Computed values

According to GGA-PBE, AsMoP (No. 8) (+2.4% axial strain in the [100] direction) has a computed electronic band gap of 0.00 eV. At the GGA-PBEsol level, HfLi8O6 (No. 148) shows a computed electronic band gap of 5.42 eV. According to TASK, 3C-aluminum nitride has a computed electronic band gap of 4.63 eV. Measurements on it find a band gap of 5.34 eV (zinc blende, indirect). According to DFT-LDA, GaP (P63/mmc) has a computed electronic band gap of 0.18 eV. Measurements on GaP (phase not stated) find a band gap of 2.24 eV (indirect, approximate). At the GGA-PBEsol level, BiPb5 (No. 155) shows a computed electronic band gap of 0.00 eV. At the PW91 level, Cs2LiTe3 (No. 63) shows a computed electronic band gap of 0.00 eV. According to r²SCAN+rVV10, AlInP2 (No. 115) (+1% strain along [001], no Poisson relaxation) has a computed electronic band gap of 1.83 eV. When Al0.5In0.5P (alloy, F-43m) is measured, the smallest direct gap is 2.69 eV (film, 5 K). At the TPSS level, yttrium diboride (No. 191) (in the unit cell of MgB2) shows a computed electronic band gap of 0.00 eV. In experiments on unstrained YB2 (phase not stated), the band gap is 0 eV (metallic, no gap).